Simulation summary

- VBr3 [C2/m]: rVV10 density of electronic states g(E) within roughly 0.2 eV on either side of the Fermi level 1.101 states/eV per atom, DOS spin polarization near E_F 100 %, largest on-site spin moment 1.912 μ_B
- monoclinic Co2Mg3Y4 [#10], [100] axis strained uniaxially by +1.5%: DFT (r2SCAN) average volume per atom 24.0 Å^3/atom
- tetragonal MgPt9Zr2 [#123]: WC density of electronic states g(E) within roughly 0.4 eV on either side of the Fermi level 0.545 states/eV per atom
- orthorhombic Co2Fe3MnNi2 [#38], under 15 GPa pressure: optPBE-vdW density of electronic states g(E) within roughly 0.2 eV on either side of the Fermi level 1.150 states/eV per atom, DOS spin polarization near E_F 20.99 %, largest on-site spin moment 2.109 μ_B
- monoclinic Cd5MgS5Se [#8]: PET-OMat-S+D3(BJ) (machine-learned potential) bulk elastic modulus 57 GPa
- tetragonal CoTi2Zn [#123]: PET-OMat-S (machine-learned potential) bulk elastic modulus 134 GPa
- monoclinic C3Ta2Zr2 [#12]: SevenNet-0 (machine-learned potential) average volume per atom 13.7 Å^3/atom
- La4Ga3Sn [Pmm2]: PET-OMat-S (machine-learned potential) formation energy per atom -0.65 eV/atom
- tetragonal MoRu4V5 [#123]: DFT (r2SCAN) single-crystal elastic constant C33 411.2 GPa, single-crystal elastic constant C44 103.2 GPa, Hill-averaged Poisson ratio 0.325, aggregate compressional wave velocity V_P 6.589 km/s, polycrystalline transverse sound velocity 3.354 km/s, elastic Debye temperature θ_D 469.8 K
- orthorhombic Ni2O5Pb3 [#65]: DFT (PBEsol) density of electronic states g(E) within roughly 0.2 eV on either side of the Fermi level 0.565 states/eV per atom, DOS spin polarization near E_F -27.52 %, largest on-site spin moment 0.214 μ_B
- Mn2CoNi9 [P4/mmm]: MEAM (force field) single-crystal elastic constant C44 103.6 GPa, Hill-averaged Poisson ratio 0.312, aggregate compressional wave velocity V_P 5.762 km/s, polycrystalline transverse sound velocity 3.011 km/s, elastic Debye temperature θ_D 448.4 K
- orthorhombic Al8Cu3Ru [#21], (010) in-plane biaxial strain of +3.6%: rSCAN density of electronic states g(E) within roughly 0.4 eV on either side of the Fermi level 0.375 states/eV per atom
- hexagonal HfScZn4 [#186]: hybrid DFT (HSE06) formation energy per atom -0.24 eV/atom
- trigonal SSeZr [#164]: HSE06+D3(BJ) calculated electronic band gap 0.95 eV; vs lab value: SSeZr (alloy, P-3m1): band gap = 1.32 eV (optical absorption)
- trigonal CoIr2PdSi2 [#156], (0001) in-plane biaxial strain of -1%: hybrid DFT (HSE06) calculated electronic band gap 0.00 eV
- trigonal CuTiF6 (copper(II) hexafluorotitanate) [#163]: PBEsol+DMFT largest lasting magnetic moment of any d shell in the paramagnetic regime 0.956 μ_B, max. d-shell μ_inst 0.983 μ_B
- MgHg3STe3 [R3m]: M06 calculated electronic band gap 0.70 eV
- LiO [Fm-3m]: DFT (PBEsol) formation energy per atom -0.96 eV/atom; vs lab value: Li2O2 (P63/mmc): formation enthalpy = -144.8 kcal/mol
- tetragonal ordered Sc4FeIn0.5Ga2.5 [#139]: DFT (r2SCAN) lattice parameter a 4.593 Å, c lattice constant 27.50 Å, density 5.352 g/cm³, mean nearest-neighbour distance 2.836 Å
- orthorhombic ordered In0.75Ga0.25As0.75Sb0.25 [#38]: hybrid DFT (HSE06) average volume per atom 28.6 Å^3/atom
- hexagonal ClCsF2 [#194]: BLYP frequency of the lowest Γ-point optical mode (negative values denote imaginary frequencies) 11.06 1/cm
- monoclinic ordered Ba0.5Ca0.5Mn2As2 [#6], (001) in-plane biaxial strain of +1%: DFT (PBEsol) maximum first-shell bond length around calcium 3.233 Å, relative change in the (001) interplanar spacing -0.613 %
- orthorhombic Al2InSb3 [#44], +2.25% shear, axes [010] and [100]: DFT (LDA) calculated electronic band gap 0.55 eV
- tetragonal HfRb4Te4 [#121]: LC-ωPBE calculated electronic band gap 7.22 eV
- TiMoCo6 [P-6m2]: DFT (PBEsol) average volume per atom 11.0 Å^3/atom
- orthorhombic NiPt2Rh21 [#71]: DFT (r2SCAN) calculated electronic band gap 0.00 eV
- K2LiSb [Cmcm]: DFT (PBEsol) electron effective mass m* 0.16 m₀
- orthorhombic AgAl4CuNiPt [#25]: DFT (LDA) calculated electronic band gap 0.00 eV
- orthorhombic Ba2InP2 [#36]: PET-OMat-S (machine-learned potential) frequency of the lowest Γ-point optical mode (negative values denote imaginary frequencies) 51.02 1/cm
- K3Tl2Br5 [I4/mmm]: MACE-MPA-0 (machine-learned potential) average volume per atom 38.1 Å^3/atom
- tetragonal In5RuU [#123]: DFT (PBEsol) (remark: not the ground state) formation energy per atom -0.04 eV/atom
- orthorhombic CaO10V4 [#25], nonmagnetic calculation: DFT (r2SCAN) density of electronic states g(E) within roughly 0.4 eV on either side of the Fermi level 0.433 states/eV per atom, energy relative to the solution obtained from ferromagnetic initial spins 117.3 meV per V atom